Calculated properties

Q: What does MACE-MPA-0 (machine-learned potential) give for Al1 Ga3 O6 (R3, #146)?
A: The elastic constant C44 is 87.28 GPa, the Poisson's ratio (Hill) is 0.294, the longitudinal wave speed cL in a polycrystal is 7.758 km s⁻¹, the isotropic aggregate VS is 4.188 km s⁻¹ and the Debye temperature derived from elastic moduli is 654.0 K.

Task: estimate the SevenNet-l3i5 (machine-learned potential) result for Al3 O6 V1 (R-3, #148).
Answer: elastic constant C44 95.27 GPa, ω_max(Γ) of the simulation cell 755.4 cm^-1, Poisson's ratio (Hill) 0.299, longitudinal wave speed cL in a polycrystal 9.412 km s⁻¹, isotropic aggregate VS 5.038 km s⁻¹ and Debye temperature derived from elastic moduli 798.2 K

Task: estimate the MACE-MPA-0 (machine-learned potential) result for Fe1 Mn1 Ni1 Pt1 (P4mm, #99).
Answer: elastic constant C44 115.5 GPa, Poisson's ratio (Hill) 0.303, longitudinal wave speed cL in a polycrystal 5.018 km s⁻¹, isotropic aggregate VS 2.667 km s⁻¹ and Debye temperature derived from elastic moduli 374.2 K

Task: estimate the DFT-PBEsol result for Ga1 In1 Sb2 (P3m1, #156) (remark: doubtful).
Answer: elastic constant C44 19.43 GPa, Poisson's ratio (Hill) 0.280, Vickers hardness predicted by an empirical model 3.578 GPa, longitudinal wave speed cL in a polycrystal 3.708 km s⁻¹, isotropic aggregate VS 2.051 km s⁻¹ and Debye temperature derived from elastic moduli 215.3 K

Q: What does r²SCAN+rVV10 give for In2 P1 Sb1 (P3m1, #156)?
A: The elastic constant C44 is 20.57 GPa, the Poisson's ratio (Hill) is 0.302, the longitudinal wave speed cL in a polycrystal is 4.071 km s⁻¹, the isotropic aggregate VS is 2.167 km s⁻¹ and the Debye temperature derived from elastic moduli is 232.3 K.

Q: What does PET-OMat-S (machine-learned potential) give for Al3 Co1 (R-3m, #166)?
A: The elastic constant C44 is 50.45 GPa, the Poisson's ratio (Hill) is 0.288, the longitudinal wave speed cL in a polycrystal is 6.513 km s⁻¹, the isotropic aggregate VS is 3.556 km s⁻¹ and the Debye temperature derived from elastic moduli is 485.7 K.

Task: estimate the SevenNet-l3i5+D3(BJ) (machine-learned potential) result for barium zirconium oxide (I4/mcm, #140).
Answer: elastic constant C44 41.01 GPa, Poisson's ratio (Hill) 0.301, longitudinal wave speed cL in a polycrystal 6.259 km s⁻¹, isotropic aggregate VS 3.341 km s⁻¹ and Debye temperature derived from elastic moduli 449.3 K
Experimentally, BaZrO3 (Pm-3m) has a Poisson's ratio of 0.237 (polycrystal, 96% dense, 298 K) and a Debye temperature of 544 K (from elastic constants, ultrasonic pulse echo).

Task: estimate the DFT-r2SCAN result for β-Ge3N4 (P63/m).
Answer: elastic constant C44 72.52 GPa

Q: What does PET-OMAD-S (machine-learned potential) give for Ge9 Si4 Sn3 (P3m1, #156)?
A: The elastic constant C44 is 28.24 GPa.

Q: What does MACE-MPA-0 (machine-learned potential) give for Li1 Na1 O6 Ta2 (R3, #146)?
A: The elastic constant C44 is 65.38 GPa, the ω_max(Γ) of the simulation cell is 916.8 cm^-1, the Poisson's ratio (Hill) is 0.222, the longitudinal wave speed cL in a polycrystal is 5.347 km s⁻¹, the isotropic aggregate VS is 3.197 km s⁻¹ and the Debye temperature derived from elastic moduli is 463.8 K.

Task: estimate the PET-OMAD-S (machine-learned potential) result for Al1 Cd1 Ga1 S4 (I-4, #82).
Answer: elastic constant C44 32.30 GPa, ω_max(Γ) of the simulation cell 439.1 cm^-1, Poisson's ratio (Hill) 0.262, longitudinal wave speed cL in a polycrystal 4.462 km s⁻¹, isotropic aggregate VS 2.533 km s⁻¹ and Debye temperature derived from elastic moduli 298.7 K

Task: estimate the DFT-PBE result for CuAu-ordered AgInSe2 (P-4m2).
Answer: elastic constant C44 19.16 GPa, Poisson's ratio (Hill) 0.361, longitudinal wave speed cL in a polycrystal 3.419 km s⁻¹, isotropic aggregate VS 1.594 km s⁻¹ and Debye temperature derived from elastic moduli 173.7 K
As measured, AgInSe2 (chalcopyrite, I-42d) has a Debye temperature of 138 K (single crystal). As measured, AgInSe2 (tetragonal chalcopyrite, I-42d) has a longitudinal speed of sound of 3.296 km/s (ceramic, ultrasonic resonance interference) and a transverse speed of sound of 1.515 km/s (ceramic, ultrasonic resonance interference).

Q: What does PET-OMAD-S+D3(BJ) (machine-learned potential) give for Mg4 N8 Si1 Sn3 (P3m1, #156)?
A: The elastic constant C44 is 42.33 GPa, the ω_max(Γ) of the simulation cell is 936.8 cm^-1, the ΔE_mix vs. P3m1 MgSiN2 and P3m1 MgSnN2 is -6.835 meV atom⁻¹, the Poisson's ratio (Hill) is 0.327, the longitudinal wave speed cL in a polycrystal is 6.527 km s⁻¹ and the isotropic aggregate VS is 3.308 km s⁻¹.

Q: What does PET-OMAD-S (machine-learned potential) give for Ge1 Se1 Sn2 Te2 (P3m1, #156)?
A: The elastic constant C44 is 29.67 GPa, the Poisson's ratio (Hill) is 0.267, the longitudinal wave speed cL in a polycrystal is 3.201 km s⁻¹, the isotropic aggregate VS is 1.804 km s⁻¹ and the Debye temperature derived from elastic moduli is 197.3 K.

Q: What does MACE-MPA-0 (machine-learned potential) give for Cr1 Mn1 Te2 (R3m, #160)?
A: The elastic constant C44 is 7.81 GPa, the Poisson's ratio (Hill) is 0.378, the longitudinal wave speed cL in a polycrystal is 3.271 km s⁻¹, the isotropic aggregate VS is 1.447 km s⁻¹ and the Debye temperature derived from elastic moduli is 153.4 K.

Q: What does SevenNet-l3i5+D3(BJ) (machine-learned potential) give for Al1 Ga1 N10 Sc8 (R-3m, #166)?
A: The elastic constant C44 is 112.7 GPa, the ω_max(Γ) of the simulation cell is 755.6 cm^-1, the Poisson's ratio (Hill) is 0.262, the longitudinal wave speed cL in a polycrystal is 8.953 km s⁻¹, the isotropic aggregate VS is 5.085 km s⁻¹ and the Debye temperature derived from elastic moduli is 762.6 K.

Task: estimate the MACE-MPA-0 (machine-learned potential) result for Al1 Ga1 N4 Sc2 (P4/mmm, #123).
Answer: elastic constant C44 136.9 GPa, Poisson's ratio (Hill) 0.242, longitudinal wave speed cL in a polycrystal 8.714 km s⁻¹, isotropic aggregate VS 5.086 km s⁻¹ and Debye temperature derived from elastic moduli 765.9 K

Q: What does PET-OMAD-S (machine-learned potential) give for Ga7AsP3Sb3 (R3)?
A: The elastic constant C44 is 31.64 GPa, the ω_max(Γ) of the simulation cell is 348.1 cm^-1, the ΔE_mix vs. R3 Ga7As4Sb3 and R3 Ga7P4Sb3 is 0.885 meV atom⁻¹, the Poisson's ratio (Hill) is 0.256, the Vickers hardness predicted by an empirical model is 5.452 GPa and the longitudinal wave speed cL in a polycrystal is 4.639 km s⁻¹.

Q: What does PET-OMAD-S (machine-learned potential) give for Cd3 S3 Se2 Zn2 (R3m, #160)?
A: The elastic constant C44 is 17.29 GPa, the Poisson's ratio (Hill) is 0.348, the longitudinal wave speed cL in a polycrystal is 4.178 km s⁻¹, the isotropic aggregate VS is 2.019 km s⁻¹ and the Debye temperature derived from elastic moduli is 235.0 K.

Q: What does SevenNet-l3i5 (machine-learned potential) give for Al1 Co1 Cu1 Mn1 (P4mm, #99) (remark: not the ground state)?
A: The elastic constant C44 is 98.77 GPa, the Poisson's ratio (Hill) is 0.316, the longitudinal wave speed cL in a polycrystal is 5.473 km s⁻¹, the isotropic aggregate VS is 2.838 km s⁻¹ and the Debye temperature derived from elastic moduli is 410.6 K.

Q: What does PET-OMat-S+D3(BJ) (machine-learned potential) give for In3Ga4AlSe8 (P3m1)?
A: The elastic constant C44 is 9.67 GPa.

Task: estimate the MACE-MPA-0 (machine-learned potential) result for C2 Hf1 Ta1 (P4/mmm, #123).
Answer: elastic constant C44 211.6 GPa, Poisson's ratio (Hill) 0.216, longitudinal wave speed cL in a polycrystal 6.862 km s⁻¹, isotropic aggregate VS 4.132 km s⁻¹ and Debye temperature derived from elastic moduli 597.7 K

Task: estimate the MACE-MPA-0 (machine-learned potential) result for Ag1 Co1 (P-6m2, #187).
Answer: elastic constant C44 34.65 GPa, Poisson's ratio (Hill) 0.343, longitudinal wave speed cL in a polycrystal 4.583 km s⁻¹, isotropic aggregate VS 2.240 km s⁻¹ and Debye temperature derived from elastic moduli 305.7 K

Task: estimate the PET-MAD-S 1.6 (machine-learned potential) result for Hf1 Ti2 W8 Zr1 (P3m1, #156).
Answer: elastic constant C44 82.19 GPa